rev-vdW-DF2 gives NbHfCN [R3m, no. 160] a theoretical band gap E_g of 0.0 eV. GW (G₀W₀@PBE) predicts that ZrGeO4 (zirconium orthogermanate) [Cmmm, no. 65] has a theoretical min. direct gap of 2.821 eV. TPSS gives TiSi (titanium monosilicide) [Cmmm, no. 65] (-0.8% uniaxial strain along [001]) an electronic density of states near the Fermi level (within about 0.2 eV) of 0.559 states/eV per atom. RPBE gives PdNiGeSi [Pmc21] an electronic density of states near the Fermi level (within about 0.2 eV) of 0.294 states/eV per atom. PBEsol gives ordered CuIn0.5Al0.5O2 [C2/m, no. 12] (+1% biaxial strain in the (010) plane, other dimensions held) an energy relative to the unstrained structure of 2.868 meV per atom and a mean in-plane stress (negative in compression) of 4.167 GPa. MACE-MPA-0 (machine-learned potential) gives W2Pb3O9 [R-3c, no. 167] (remark: without LO-TO splitting) a highest phonon wavenumber at q = 0 (without LO–TO splitting) of 790 cm⁻¹. RPBE gives ordered ScAl1.5In1.5O6 [R3, no. 146] (remark: doubtful: it includes the strain energy of another functional's geometry) a formation energy from the elements of -2.4 eV atom⁻¹. PBEsol gives a two-dimensional (2D) nanosheet of FeMgClBr3 (+4% uniaxial strain in its plane, at right angles to a shortest lattice vector) an electronic density of states near the Fermi level (within about 0.2 eV) of 0.655 states/eV per atom, a spin polarisation near the Fermi level of -100 %, a max. atomic spin moment m_s of 3.462 μB, an energy relative to the unstrained structure of 6.274 meV per atom and a uniaxial stress (tension positive) of 1.299 N/m. PBE0 gives rock-salt BaS [Fm-3m] a theoretical min. direct gap of 4.007 eV. Experiment gives BaS (Fm-3m) a smallest direct gap of 3.94 eV (NaCl type, single crystal, 2 K, direct gap at X point). MACE-MPA-0 (machine-learned potential) gives TaNbO4 [P21/c] a bulk elastic modulus of 232 GPa. PET-OMat-S+D3(BJ) (machine-learned potential) gives ordered InSe0.75S0.25 [P3m1, no. 156] (+2.4% biaxial strain in the (0001) plane) an energy relative to the unstrained structure of 7.631 meV per atom and a mean in-plane stress (negative in compression) of 1.743 GPa. PBE predicts that Rb2CO3 (dirubidium carbonate) [P63/mcm, no. 193] has an electron effective mass of 0.50 mₑ. MEAM (force field) gives B2 NiAl [Pm-3m] (at 2 GPa) a V/N of 12 Å³/atom. Experimentally, NiAl (Pm-3m) at ambient pressure has a volume of 11.96 Å³/atom (diffraction). PBE+SOC gives ordered Mg0.5Cd0.5Te [P3m1, no. 156] (-1.5% biaxial strain in the (0001) plane) an electron effective mass of 0.12 mₑ. PBE predicts that BaSrTi2O6 [Fm-3m] has a theoretical min. direct gap of 1.780 eV. Measurements on BaSrTi2O6 (alloy, Pm-3m) find a smallest direct gap of 3.96 eV (film, optical transmittance). PBE gives PbTiO3 (lead(II) titanate) [Pm-3m, no. 221] (at 20 GPa) (remark: without LO-TO splitting) a highest phonon wavenumber at q = 0 (without LO–TO splitting) of 566 cm⁻¹. In experiments on PbTiO3 (tetragonal perovskite, P4mm) at ambient pressure, the highest zone-centre phonon is 626.8 cm⁻¹ (ceramic, 300 K, unpolarised Raman). LDA gives 4H-germanium (+2.25% shear strain between [1-100] and [0001]) (remark: doubtful: the gap is so narrow that the bands may be crossed or inverted) a theoretical min. direct gap of 0.060 eV. PBEsol gives Ru2CaP2 [I4/mmm, no. 139] a formation energy from the elements of -1.0 eV atom⁻¹. HSE06 gives AlGaNP [P3m1, no. 156] (-3% biaxial strain in the (10-10) plane, other dimensions held) (remark: doubtful: the step to a band edge, which was taken from another method's bands, may not hold here) a theoretical band gap E_g of 0.0 eV. PBEsol predicts that ordered Hf0.5Zr0.5N [P4mm, no. 99] (+2% biaxial strain in the (001) plane) has a V/N of 12 Å³/atom. PET-OMAD-S (machine-learned potential) gives PtRuBe2 [P4/mmm, no. 123] a formation energy from the elements of -0.5 eV atom⁻¹. PBEsol predicts that ScCu2AlO4 [C2/m] has a formation energy from the elements of -2.2 eV atom⁻¹. SevenNet-l3i5 (machine-learned potential) gives WTa3O8 [P2/m, no. 10] (remark: doubtful: it relaxed to a cell whose proportions differ from the given one's by over 8%) a bulk elastic modulus of 231 GPa. PET-OMat-S (machine-learned potential) predicts that ZnO (zinc monoxide) [F-43m, no. 216] (-3% biaxial strain in the (110) plane) has a V/N of 12 Å³/atom. As measured, unstrained ZnO (P63mc) has a volume of 11.90 Å³/atom (293 K, diffraction). r2SCAN gives ordered Sn0.5Si0.5C [P-6m2, no. 187] (remark: doubtful: it includes the strain energy of another functional's geometry) a formation energy from the elements of 1.0 eV atom⁻¹. PBE predicts that rock-salt InN [Fm-3m] (started as Pmmn) has an electronic density of states near the Fermi level (within about 0.4 eV) of 0.039 states/eV per atom and an energy difference ΔE with respect to the zincblende phase of 204.6 meV per atom. r2SCAN+rVV10 predicts that Zr2GeSiTe8 [Pmmm] (remark: doubtful: it includes the strain energy of another functional's geometry) has a formation energy from the elements of -0.3 eV atom⁻¹. rev-vdW-DF2 gives T-phase bismuth iron oxide (+1.6% biaxial strain in the (001) plane) a strain perpendicular to the (001) plane of -2.178 %. MACE-MPA-0 (machine-learned potential) predicts that BaGeF6 (barium fluorogermanate) [R-3m, no. 166] (+0.8% biaxial strain in the (0001) plane) has an energy relative to the unstrained structure of 0.558 meV per atom and a mean in-plane stress (negative in compression) of 0.741 GPa. PET-OMat-S (machine-learned potential) predicts that Co6FeMn [P4/mmm, no. 123] has a shear modulus (VRH average) of 83.41 GPa, an isotropic Young's modulus in the Voigt–Reuss–Hill (VRH) scheme of 192.2 GPa, a C11 of 147.0 GPa, a C12 of 60.35 GPa, a C13 of 63.98 GPa and a C33 of 158.1 GPa. PBE predicts that Zr2CN [P4/mmm, no. 123] (+3% uniaxial strain along [001]) (remark: without LO-TO splitting) has a highest phonon wavenumber at q = 0 (without LO–TO splitting) of 512 cm⁻¹. LDA gives MoTaTe4 [P-6m2, no. 187] a V/N of 24 Å³/atom.